First-principles data

hybrid DFT (HSE06) predicts that SbCl5 (antimony pentachloride) [P63/mmc] has a computed E_g of 2.85 eV.

DFT (r2SCAN) predicts that the Ca-Pd-Cu compound Ca3Pd2Cu [Pnma] has a mean Ca Bader volume of 15.5 Å^3, a mean Pd Bader volume of 36.7 Å^3 and a mean Cu Bader volume of 21.3 Å^3.

r2SCAN shifted to the HSE06 gap gives Cd2(BO3)F [Pnma] a refractive index in the long-wavelength limit of 1.75, a clamped-ion dielectric permittivity ε(∞) of 3.06, a real part of the complex refractive index at 589 nm of 1.77, a long-wavelength Δn of 0.056, a refractive-index anisotropy at 589 nm of 0.062 and a V_d of 45.

r2SCAN+rVV10 gives Fr2OsBr6 [Fm-3m] a formation energy from the elements of -1.11 eV per atom.

DFT (r2SCAN) gives Rb2SbClF6 [C2/m] an electron m* (∥ b) of 1.0 m_0, an electron effective mass at 18° from the a axis of 1.1 m_0 and a m_e* at 18° from the ab-plane normal of 1.2 m_0.

r2SCAN+U gives Fe3V(PO4)6 [R3] a d(log moment)/d(log volume) of 0.48 and a modulus of hydrostatic compression of 41.1 GPa.

As measured, Mn3SnN (Pm-3m) has an ordered moment of 2.5 μB (powder, for Mn, 250 K, neutron diffraction). DFT (r2SCAN) predicts that antiperovskite Mn3SnN [Pm-3m] has a maximum spin moment within an atomic sphere of 3.17 μB.

DFT (r2SCAN) gives potassium silver chloride (KAg5Cl6) [C2/m] a splitting of the top two valence bands of 0.00 eV.

r2SCAN+U gives Li4PbMnO6 [C2] a nearest-neighbour Mn–O distance of 1.92 Å, a nearest-neighbour Li–O distance of 1.97 Å and a nearest-neighbour Pb–O distance of 2.16 Å.

DFT (r2SCAN) predicts that strontium ruthenium antimonide (SrRu2Sb2) [I4/mmm] has a bare intraband plasma frequency ħω_p of 3.41 eV, a smallest eigenvalue of the unscreened plasma frequency tensor of 2.99 eV, a lowest plasmon excitation energy of 11.93 eV, a solar absorptance α_s (opaque) of 53 %, a daylight transmittance of a 10 nm film of 30 % and a bandwidth of hyperbolic dispersion of 0.00 eV.

r2SCAN+U+rVV10 gives NaLiFeCl5 [C2/c] an average volume per atom of 23.9 Å³ per atom.

DFT (r2SCAN) predicts that sodium silver palladium fluoride (Na2AgPdF6) [P1] has an opposite-spin valence band edge below the VBM of 0.62 eV and an opposite-spin conduction band edge above the CBM of 0.44 eV.

DFT (r2SCAN) predicts that Pd8Ag2Al [C2/m] has a CIELAB lightness L* of 83, an a* of 0.00, a CIELAB b* of 4 and a C* value in CIELAB color space of 4.

r2SCAN+rVV10 predicts that C12H10CoN8 [P-1] has an effective mass m_n* for electrons 10° away from [1−1−1] of 33 m_0.

DFT (r2SCAN) predicts that the La-Cu-Ga-Al compound La2CuGaAl6 [P4mm] has a position of the reflectivity dip of 470 nm and a R_min at the reflectivity dip of 55 %.

r2SCAN+rVV10 gives bismuth indium sulfide (BiInS2) [P2] a mean Bi Bader volume of 33.1 Å^3, a mean In Bader volume of 14.7 Å^3 and a mean S Bader volume of 26.1 Å^3.